Within DFT-HSE06, NaSrAlH2F4 in No. 143 is found to have a calculated min. direct gap of 4.90 eV and a calculated energy gap including spin-orbit interaction of 4.90 eV.
Within DFT-HSE06, Li3Ga2N3 in No. 156 is found to have a calculated min. direct gap of 2.46 eV, a calculated energy gap including spin-orbit interaction of 2.45 eV, a D_calc of 4.24 g/cm^3 and a decomposition energy (negative if stable) of 79 meV per atom.
Within DFT-HSE06, ZrAl4C4 in No. 164 is found to have a calculated min. direct gap of 1.23 eV, a calculated energy gap including spin-orbit interaction of 0.36 eV, a D_calc of 3.88 g/cm^3 and a decomposition energy (negative if stable) of 23 meV per atom.
CsSc13In12Hf5Se36 in No. 10 was studied in r2SCAN+rVV10, where its calculated min. direct gap equals 0.81 eV.
Pt2InS3 in P-3m1 was studied in DFT-HSE06, where its calculated min. direct gap equals 0.64 eV, its calculated energy gap including spin-orbit interaction equals 0.19 eV, its D_calc equals 7.98 g/cm^3 and its decomposition energy (negative if stable) equals 123 meV per atom.
Within DFT-HSE06, ScInS2 in C2/c is found to have a calculated min. direct gap of 1.69 eV and a calculated energy gap including spin-orbit interaction of 1.47 eV.
Within r2SCANh, ordered Hg0.5Cd0.5Te0.25Se0.75 in No. 5 is found to have a calculated min. direct gap of 0.66 eV, a calculated energy gap including spin-orbit interaction of 0.52 eV, a D_calc of 6.76 g/cm^3 and a decomposition energy (negative if stable) of 29 meV per atom.
Within DFT-HSE06, Bi6MoO12 in No. 148 is found to have a calculated min. direct gap of 2.98 eV.
Al3VO6 in No. 15 was studied in r2SCAN+U, where its calculated min. direct gap equals 1.77 eV.
Within DFT-HSE06, Y2Zn2S5 in No. 15 is found to have a calculated min. direct gap of 3.72 eV.
Within DFT-HSE06, trisilicon tetranitride in No. 176 is found to have a calculated min. direct gap of 5.55 eV. Experimentally, Si3N4 (Fd-3m) has a band gap of 5.05 eV.
Within HSEsol, barium carbodiimide in No. 166 is found to have a calculated min. direct gap of 5.01 eV, a calculated energy gap including spin-orbit interaction of 3.95 eV, a D_calc of 3.71 g/cm^3 and a decomposition energy (negative if stable) of -427 meV per atom. In experiments on BaCN2 (orthorhombic, Pn21a or Pnma), the density is 3.11 g/cm³ (single crystal, X-ray density, X-ray diffraction).